Computed values

Crystal; Space group; Case; experiment; Method; Remark; Result
Zn2In; Cmcm; -; -; DFT-LDA; without LO-TO splitting; highest phonon wavenumber at q = 0 (without LO–TO splitting) 188 cm-1
Ga5PSb4; Imm2; -; -; r2SCAN meta-GGA; -; mean atomic volume 27 A^3/atom
TiO2; Pna21, No. 33; -; TiO2 (P42/mnm): volume 10.39 Å³/atom (300 K, diffraction); rigid-ion Morse (force field); -; mean atomic volume 23 A^3/atom
ZrSnO4; I-4m2, No. 119; -; -; DFT (PBEsol); -; mean atomic volume 14 A^3/atom
BaRhAsO6; P312; on the lattice of BaRhSbO6; -; HISS; -; net magnetization 0.2 Bohr magnetons per atom
KCaP; P4/nmm, No. 129; -; -; DD-RSH-CAM; -; calculated VBM–CBM gap 2.7 eV
CsNbI6; R-3m, No. 166; -; -; PET-MAD-S 1.6 (machine-learned potential); -; "C11 16.68 GPa; C12 7.85 GPa; C13 2.47 GPa; C33 18.46 GPa; C44 -2.87 GPa"
LiCuAl2Se4; I-42m, No. 121; -; -; PET-OMat-S (machine-learned potential); -; lowest zone-center optical phonon frequency (negative if imaginary) 74.76 cm-1
Zr2AgIn; Pmmm, No. 47; -; -; GAM; -; mean atomic volume 22 A^3/atom
Zr3Ir6FeCo2; C2/m, No. 12; -; -; vdW-DF-cx; not the ground state; net magnetization 0.2 Bohr magnetons per atom
Ba4AsTe2I; I4/mmm, No. 139; -; -; DFT-LDA; -; me* 0.29 mₑ
Cs3H2F; Immm, No. 71; -; -; DFT (PBEsol); -; "lowest zone-center optical phonon frequency (negative if imaginary) 38.21 cm-1; relative permittivity εr (electronic contribution, averaged over directions) 2.989; direction-averaged n(0) 1.729"
Zn6S2TeSe3; P1, No. 1; +1.5% uniaxial strain along [001]; -; r2SCAN meta-GGA; without LO-TO splitting; highest phonon wavenumber at q = 0 (without LO–TO splitting) 305 cm-1
ZrPd; P4/nmm, No. 129; -; -; PBEsol+SOC; -; mean atomic volume 18 A^3/atom
CaTaNO2; P4mm, No. 99; -; -; DFT (PBEsol); -; "G_VRH 59.30 GPa; VRH Young's modulus 153.7 GPa; C11 325.6 GPa; C12 76.45 GPa; C13 110.0 GPa; C33 102.2 GPa"
Ti6NbMoC4; R3m, No. 160; -; -; DFT-LDA; -; mean atomic volume 13 A^3/atom